Calculated properties

We ran DFT (PBEsol) on Cr2Te3 (11-20) (R-3) (13.5 Å film) and found that its work function is 5.0 eV.
When rutile-type RuO2 is calculated with DFT (PBE), the D(E) averaged from about 0.4 eV below to about 0.4 eV above E_F is 0.674 states/eV per atom, the direction-averaged Drude plasma frequency is 3.481 eV, the free-carrier plasma energy in the ab plane is 3.470 eV, the ω_p ∥ c is 3.502 eV, the directionally averaged resistivity–mean free path product is 12.17 10⁻¹⁶ Ω m² and the resistivity–mean free path product in the basal plane is 12.50 10⁻¹⁶ Ω m². Experimentally, it has a plasma energy of 5.22 eV (Drude term of Drude-Lorentz fit, bulk) and a plasma energy of 3.16 eV (in the basal plane, reflectivity).
We ran PET-MAD-S 1.6+D3(BJ) (machine-learned potential) on ordered In0.5Al0.25Ga0.25Sb (I-42m) and found that its modulus of rigidity (Hill average) is 23.04 GPa, its VRH Young's modulus is 59.37 GPa, its max. Γ phonon freq. (computed cell) is 297.1 1/cm, its E_mix (ref. InAlSb2 and InGaSb2, both P-4m2) is 1.830 meV atom⁻¹, its ν_VRH is 0.288 and its empirically predicted hardness H_V is 3.479 GPa.
When a 2D form of BiSbS3 (R3m) (1 layer) is calculated with PBE+D3(BJ), the cleavage energy is 0.3 J/m^2.
When LiH (001) (Fm-3m) (10.1 Å film) is calculated with PBEsol+D3(BJ) (remark: doubtful: it includes the strain energy of another functional's geometry), the surface formation energy is 0.8 J/m^2.
When Ca2TiSnO6 (R3) is calculated with DFT (r2SCAN), the formation energy is -3.0 eV per atom.
When a S_{P} center in Al3PAs2 (P3m1) (1 in 4) is calculated with PBEsol0, the calculated largest spacing between adjacent energy levels near the Fermi level is 1.613 eV and the calculated gap between the highest occupied and lowest unoccupied levels is 0.000 eV.
We ran DFT (PBEsol) on YTaO4 (P21) and found that its V/N is 12 A^3/atom. As measured, YTaO4 (P2/c) has a volume of 12.21 Å³/atom (diffraction).
We ran Stillinger-Weber (force field) on ordered Cd0.4Hg0.6Se0.4Te0.6 (010) (Cm) (9.2 Å film) and found that its surface formation energy is 0.5 J/m^2.
We ran DFT (PBEsol) on the (100) surface of ScTaB2 (Pmn21) (9.4 Å film) and found that its D(E) averaged from about 0.2 eV below to about 0.2 eV above E_F is 0.547 states/eV per atom.
When ordered Ta0.5Nb0.5N (100) (Imm2) (8.9 Å film) is calculated with WC (remark: doubtful: it includes the strain energy of another functional's geometry), the surface formation energy is 3.4 J/m^2.
We ran DFT (PBEsol) on HfMoO5 (100) (Pmn21) (7.7 Å film) and found that its IP is 7.1 eV.
When a (001) film of TiGeSi (about 9 Å thick (on the ordered crystal's own axes), with Pd for the outermost Ge) is calculated with DFT (PBEsol), the work function is 4.3 eV.
We ran DFT (PBE) on Zr2GaBi (Amm2) and found that its D(E) averaged from about 0.2 eV below to about 0.2 eV above E_F is 0.364 states/eV per atom and its average electron speed at the Fermi level is 3.631 10⁵ m/s.
When a K_{Ba} center in cubic BaZrO3 (1 in 7) is calculated with AM05, the calculated largest spacing between adjacent energy levels near the Fermi level is 3.261 eV and the calculated gap between the highest occupied and lowest unoccupied levels is 0.000 eV. In the lab, BaZrO3 (Pm-3m) shows an optical gap of 4.76 eV (assuming an indirect gap, at an unstated temperature, from a Tauc plot of transmission, on a single crystal).
When an O_{i}⁰ center in As2FeAlO6 (R3m) (40-atom cell) is calculated with DFT-LDA, the calculated largest spacing between adjacent energy levels near the Fermi level is 0.692 eV and the calculated gap between the highest occupied and lowest unoccupied levels is 0.692 eV.
We ran DFT (PBEsol) on a V_{Cr}⁰ center (site 2 of 3) in monoclinic Cr5Te8 (26-atom cell, Te-rich) and found that its defect formation energy is 0.5 eV.
When a thin (110)-oriented layer of GaSb (about 11 Å thick, with Bi for the outermost Sb) is calculated with DFT (PBEsol), the IP is 4.2 eV.
When ordered Hf0.5Zr0.5O2 (Pc) is calculated with PBE0@PBE, the calculated band gap is 6.5 eV.
When Ga3AsP2O12 (C2) is calculated with DFT-LDA (remark: doubtful), the directionally averaged hole effective mass (harmonic mean) is 3.305 mₑ.
We ran DFT-LDA on Te substituting for Br in Na4Br3Cl (Pm-3m) (16.7% Te) and found that its total spin magnetic moment of the cell is 1 Bohr magnetons and its maximum local spin moment is 0.473 Bohr magnetons.
When NaO3Cl (001) (P21/m) (12.4 Å film) is calculated with DFT (PBEsol), the surface formation energy is 0.1 J/m^2.
We ran DFT (PBEsol) on Hg2Zn4Se5Te (P3m1) and found that its calculated gap between the highest occupied and lowest unoccupied levels is 0.000 eV.
When KCu3S2 (100) (C2/m) (13.2 Å film) is calculated with PET-OMAD-S (machine-learned potential), the surface formation energy is 0.4 J/m^2.